With DFT-HSE06, we obtain for Zr2TiPt (P4/mmm) an electronic density of states near the Fermi level (within about 0.2 eV) of 0.691 states/eV per atom and a mean Fermi speed of 4.673 10⁵ m/s.
With HISS, we obtain for α′-Ag3In (Pm-3m) (-1% uniaxial strain along [111]) an electronic density of states near the Fermi level (within about 0.2 eV) of 0.233 states/eV per atom and a mean Fermi speed of 14.94 10⁵ m/s.
Calculations on tetragonal Ba2Ag2CoO2Se2 (I4/mmm) with mBEEF yield an electronic density of states near the Fermi level (within about 0.2 eV) of 0.233 states/eV per atom, a spin polarisation near the Fermi level of -78.59 % and a largest local magnetic moment (spin contribution) of 2.434 μ_B. Experiment gives Ba2Ag2CoO2Se2 (I4/mmm) an ordered moment of 3.97 μB (for Co, 5 K, powder neutron diffraction).
With MS1, we obtain for tetragonal MoSi2C3 (I-4m2) an electronic density of states near the Fermi level (within about 0.2 eV) of 0.520 states/eV per atom.
Calculations on ScHf4Ti (Amm2) (-1.2% biaxial strain in the (100) plane) with DFT-PBEsol yield an electronic density of states near the Fermi level (within about 0.2 eV) of 0.729 states/eV per atom, an elastic strain energy of 3.737 meV per atom and an average in-plane stress (tensile positive) of -2.390 GPa.
Calculations on cubic NbTa2Mo (F-43m) (on the lattice of NbW2Mo) with DFT (LDA) yield an electronic density of states near the Fermi level (within about 0.2 eV) of 0.945 states/eV per atom.
With PBEsol+SOC, we obtain for trigonal V2Fe (P-3m1) (at 2.5 GPa) an electronic density of states near the Fermi level (within about 0.2 eV) of 0.613 states/eV per atom.
Calculations on Ti3PtN (Pm-3m) (on the lattice of Cr3PtN) with DFT-PBEsol yield an electronic density of states near the Fermi level (within about 0.2 eV) of 0.707 states/eV per atom.
With PBEsol+SOC, we obtain for cubic Ni3In (Pm-3m) an electronic density of states near the Fermi level (within about 0.2 eV) of 1.043 states/eV per atom, a largest local magnetic moment (spin contribution) of 0.245 μ_B and a largest orbital moment magnitude on any atom of 0.020 μ_B.
With DFT-r2SCAN, we obtain for hexagonal Zr3In (P63/mmc) an electronic density of states near the Fermi level (within about 0.2 eV) of 0.875 states/eV per atom.
Calculations on orthorhombic Ti2HfCN2 (Imm2) (on the lattice of Ti2NbCN2) with AM05 yield an electronic density of states near the Fermi level (within about 0.2 eV) of 0.352 states/eV per atom.
Calculations on rhombohedral Zn3N2 (R-3c) with DFT-PBEsol yield an electronic density of states near the Fermi level (within about 0.2 eV) of 0.046 states/eV per atom.
With HISS, we obtain for Mo (Cccm) an electronic density of states near the Fermi level (within about 0.2 eV) of 0.802 states/eV per atom.
Calculations on tetragonal BaScPt2Zn (I-4m2) with BEEF-vdW yield an electronic density of states near the Fermi level (within about 0.2 eV) of 0.589 states/eV per atom.
Calculations on tetragonal WRuNi2 (P4/mmm) with HISS yield an electronic density of states near the Fermi level (within about 0.2 eV) of 0.548 states/eV per atom and a mean Fermi speed of 3.659 10⁵ m/s.
Calculations on tetragonal Ga2At3 (I41/amd) (+1.5% biaxial strain in the (110) plane, other dimensions held) with DFT-PBEsol (remark: doubtful) yield an electronic density of states near the Fermi level (within about 0.2 eV) of 0.137 states/eV per atom.
With DFT-r2SCAN, we obtain for tetragonal Pt2Rh3Al5 (P4/mmm) an electronic density of states near the Fermi level (within about 0.2 eV) of 0.392 states/eV per atom.
Calculations on tetragonal ordered In0.5Ga0.5As0.5Sb0.5 (P4mm) (-0.75% biaxial strain in the (001) plane) with optPBE-vdW yield an electronic density of states near the Fermi level (within about 0.2 eV) of 0.382 states/eV per atom, a mean Fermi speed of 7.603 10⁵ m/s, an elastic strain energy of 0.720 meV per atom and an average in-plane stress (tensile positive) of -0.549 GPa.
Calculations on tetragonal TaPt2 (I4/mmm) with DFT (LDA) yield an electronic density of states near the Fermi level (within about 0.2 eV) of 0.410 states/eV per atom and a mean Fermi speed of 5.202 10⁵ m/s.
With HISS+SOC, we obtain for WMoRu5Ir (Amm2) an electronic density of states near the Fermi level (within about 0.2 eV) of 0.578 states/eV per atom.
With DFT-r2SCAN, we obtain for tetragonal CaGaN (P42/mmc) an electronic density of states near the Fermi level (within about 0.2 eV) of 0.317 states/eV per atom.
Calculations on orthorhombic TaAlRu3 (Cmcm) with rev-vdW-DF2 yield an electronic density of states near the Fermi level (within about 0.2 eV) of 0.618 states/eV per atom.
With DFT-r2SCAN, we obtain for trigonal RbNaCdF6 (P312) (remark: doubtful: a missing or small moment may come from starting with too little spin, or none) an electronic density of states near the Fermi level (within about 0.2 eV) of 1.218 states/eV per atom.
With DFT-r2SCAN, we obtain for B2 TiCo (Pm-3m) (+1% biaxial strain in the (110) plane) an electronic density of states near the Fermi level (within about 0.2 eV) of 0.594 states/eV per atom, a mean Fermi speed of 4.153 10⁵ m/s, a spin polarisation near the Fermi level of 65.61 %, a largest local magnetic moment (spin contribution) of 1.402 μ_B, an elastic strain energy of 2.554 meV per atom and an average in-plane stress (tensile positive) of 2.972 GPa.